DFT results

AgAu8InLa2 (space group P-4m2, #115), superlattice period 2 + 2 / r2SCAN / D(E) averaged from about 0.4 eV below to about 0.4 eV above E_F: 0.411 states/eV per atom
RuSiTe4 (space group P21/c, #14), superlattice period 1 + 1 / BEEF-vdW / D(E) averaged from about 0.4 eV below to about 0.4 eV above E_F: 0.419 states/eV per atom
Ti2Pt2CuPdAu2 (space group P-4m2), 1 + 1 superlattice / r2SCAN / cell volume per atom: 15.2 A^3/atom
simple hexagonal tin / PBEsol / cell volume per atom: 26.6 A^3/atom; vs measured: Sn (I41/amd): volume 27.05 Å³/atom (diffraction)
Co2Ir3Pt (space group P3m1, #156) / PET-OMat-S (machine-learned potential) / stiffness matrix element C44: 71.51 GPa / highest Γ-point phonon frequency of the simulation cell: 280.3 1/cm / Voigt-Reuss-Hill Poisson ratio ν_VRH: 0.319 / polycrystalline longitudinal sound velocity: 4.755 km s⁻¹ / polycrystalline shear wave velocity: 2.452 km s⁻¹ / Debye characteristic temperature from elastic data: 341.2 K
C2GaHf4In (space group R-3m, #166), superlattice period 1 + 1 / PET-MAD-S 1.6 (machine-learned potential) / formation energy from the elements: -0.84 eV atom⁻¹
beta-cristobalite-type GeO2 (space group I-42d) / HSE06 (remark: doubtful: two programs disagree under PBEsol) / orientationally averaged effective hole mass (harmonic average): 2.749 m_0
CY5 (space group R-3m, #166) / r²SCAN-L / D(E) averaged from about 0.4 eV below to about 0.4 eV above E_F: 1.244 states/eV per atom